Calculated properties

| Crystal | Space group | System | observed | Functional | Remark | Calculated E_gap [eV] |
|---|---|---|---|---|---|---|
| willemite-II trisilicon tetranitride | I4̄3d, no. 220 | under 4 GPa | Si3N4 (Fd-3m) at ambient pressure: band gap 4.85 eV (powder, soft X-ray emission and absorption) | GFN1-xTB (tight binding) | - | 4.65 |
| Zr₂AsO | R3̄m, no. 166 | under 7.5 GPa | - | rev-vdW-DF2 | - | 0.00 |
| Ba₂BiTaO₆ | Amm2, no. 38 | - | Ba2BiTaO6 (R-3): band gap 3.2 eV (film, 40 nm, optical absorption) | PBEsol | - | 0.63 |
| ordered GeZr₀.₅Ti₀.₅O₃ | R3m, no. 160 | - | - | PBEsol | - | 2.39 |
| ordered Sn₀.₅Ge₀.₅O₂ | P4̄2₁m, no. 113 | [001]–[110] shear strain: +3% | - | HSE06@PBE | - | 2.78 |
| Cd4SSeTe2 | R3m | +4.5% biaxial strain in the (0001) plane, other dimensions held | - | PBE | doubtful: the gap is so narrow that the bands may be crossed or inverted | 0.13 |
| ordered RuGe₀.₅Si₀.₅ | P2₁, no. 4 | +1.5% [100] uniaxial strain | unstrained RuGe0.5Si0.5 (alloy, P213): band gap 0.2 eV (electrical transport) | LDA | doubtful: the gap is so narrow that the bands may be crossed or inverted | 0.10 |
| CdGeSi₂O₇ | C2, no. 5 | in the CdSnSi₂O₇ lattice | - | r²SCAN | - | 2.40 |
| Ba₂FeWO₆ | Fm3̄m, no. 225 | - | - | r²SCAN | - | 0.00 |
| YLuO₃ | P3m1, no. 156 | +1.6% [0001] uniaxial strain | - | HSE06@PBE | - | 6.19 |
| In₂BN₃ | P6₃mc, no. 186 | - | - | HSE06@PBE | - | 1.38 |
| Ge6TeSe5 | Cm | +2.4% uniaxial strain along [001], other dimensions held | - | PBEsol | - | 0.20 |
| ordered AlIn₀.₅Ga₀.₅O₃ | P6̄m2, no. 187 | - | - | PBE | - | 1.86 |
| BaPbHf₂O₆ | P4/mmm, no. 123 | ε_biax = -1.6% in the (001) plane | - | vdW-DF | - | 3.61 |
| InAlNSb | R3m | - | - | AM05 | - | 0.00 |
| InGa3Sb4 | R3m | - | Ga0.75In0.25Sb (alloy, F-43m): band gap 0.5 eV (polycrystal, 300 K, electrical and optical) | r²SCAN | doubtful: so small a gap may close between the k-points | 0.02 |
| ordered InTe₀.₅Se₀.₅ | R3m, no. 160 | under 2 GPa | - | PBE0@PBE | - | 1.02 |
| TaMoS4 | P-6m2 | -1% biaxial strain in the (0001) plane | - | LDA | - | 0.00 |
| half-Heusler TiPtGe | F-43m | -0.8% biaxial strain in the (001) plane | - | PBEsol | - | 0.86 |
| cubic GeTiO₃ | - | - | - | GW (G0W0 from PBE) | - | 3.23 |
| PbSi5N8 | Pm | on the lattice of GeSi5N8 | - | r²SCAN | - | 1.96 |
| ordered Ge₀.₃₇₅Si₀.₆₂₅ | R3m, no. 160 | - | - | r²SCAN | - | 0.75 |
| Ga2AlInAsP3 | Cm | - | - | LDA | - | 1.18 |
| WMoS3Se | Cm | - | - | PBE | - | 0.96 |
| L10 AuAg | P4/mmm | +3% uniaxial strain along [100] | - | SCAN | - | 0.00 |
| ordered Ba₀.₅Sr₀.₅TiO₃ | P4/mmm, no. 123 | - | Ba0.5Sr0.5TiO3 (alloy, Pm-3m): optical gap 3.2 eV (film, spin-coated at 8000 rpm on Si, annealed at 850 C, Tauc plot from reflectance) | GW (G0W0 from PBE) | - | 3.25 |
| HfRuVN₃ | I4mm, no. 107 | - | - | PBEsol | - | 0.00 |
| Pb₄CGe₃ | Amm2, no. 38 | - | - | r²SCAN | - | 0.00 |
| AlB₂N₃ | Cm, no. 8 | ε_biax = +2.4% in the (001) plane | - | GW (G0W0 from PBE) | - | 4.31 |
| Li₇BiO₆ | R3, no. 146 | in the Li₇TaO₆ lattice | - | LAK | - | 3.23 |
| ε-Ag3Sn | Pmmn | - | band gap 0 eV (a metal, no gap) | PBE+SOC | - | 0.00 |
| gallium monosulfide | P6̄m2, no. 187 | - | GaS (phase not stated): band gap 2.5 eV (indirect, bulk) | GW (G0W0 from PBEsol) | doubtful: the step to a band edge, which was taken from another method's bands, may not hold here | 2.30 |